Computed values

At the GGA-PBEsol level, NiFe (Pm-3m) shows a magnetic moment of 1.71 Bohr magnetons per atom. Measurements on Fe0.5Ni0.5 (alloy, Fm-3m) find a saturation moment per atom of 1.65 μB (magnetisation). According to GGA-PBEsol, orthorhombic Mn2Fe3 (Fmmm) (under biaxial strain of -3.6% in the (001) plane, other dimensions fixed) has a magnetic moment of 1.44 Bohr magnetons per atom. According to r2SCAN+rVV10, rhombohedral Mn2RuNbO6 (R3) (remark: not the ground state; doubtful) has a magnetic moment of 0.90 Bohr magnetons per atom. At the GGA-PBE level, tetragonal FePt2 (I4/mmm) (cell parameters taken from FeNi2) shows a magnetic moment of 0.84 Bohr magnetons per atom. According to GGA-PBEsol, orthorhombic Ni2PtPd (Pmmm) has a magnetic moment of 0.53 Bohr magnetons per atom. According to r²SCAN, tetragonal PbSrRu2O6 (P4mm) (cell parameters taken from PbSrSn2O6) has a magnetic moment of 0.43 Bohr magnetons per atom. At the GGA-PBE level, monoclinic Hf2CrN3 (C2/m) (ordered, space group C2/m) shows a magnetic moment of 0.19 Bohr magnetons per atom. According to WC, monoclinic cobalt aluminide (CoAl) (P2/m) has a magnetic moment of 0.18 Bohr magnetons per atom. At the GGA-PBE level, L12 Pd3Fe (Pm-3m) shows a magnetic moment of 1.08 Bohr magnetons per atom. Experiment gives it a saturation moment per atom of 1.1 μB (Cu3Au type, polycrystal, atomically ordered, extrapolated to 0 K, magnetisation). At the GGA-PBEsol level, MnTe (Fm-3m) (remark: not the ground state) shows a magnetic moment of 2.11 Bohr magnetons per atom. At the TPSS level, tetragonal CoPtAl2 (P4/mmm) (6 GPa) shows a magnetic moment of 0.19 Bohr magnetons per atom. According to GGA-PBE, cubic CuCr4AlTe8 (F-43m) (-2.4% [110] uniaxial strain) has a magnetic moment of 0.85 Bohr magnetons per atom. According to GGA-PBEsol, tetragonal Sr2TiRuO6 (P4/mmm) (cell parameters taken from Sr2HfRuO6) has a magnetic moment of 0.09 Bohr magnetons per atom. At the GGA-PBEsol level, rhombohedral La2FeAlO6 (R-3) (+0.8% (0001) biaxial strain) (remark: doubtful: the run may have ended in a false, metastable or unconverged electronic or spin state) shows a magnetic moment of 0.10 Bohr magnetons per atom. At the GGA-PBEsol level, tetragonal FePt2Ni9 (P4/mmm) (+1% (110) biaxial strain) shows a magnetic moment of 0.76 Bohr magnetons per atom. According to GGA-PBE, La2ScVO6 (P4/mmm) has a magnetic moment of 0.20 Bohr magnetons per atom.